Cu3Au-type HfIr₃ by r2SCAN -> V/N 15.3 Å³ per atom [expt.: volume = 15.13 Å³/atom (diffraction)]
TmFe₂Si₂ (No. 139) by PBEsol -> V/N 14.4 Å³ per atom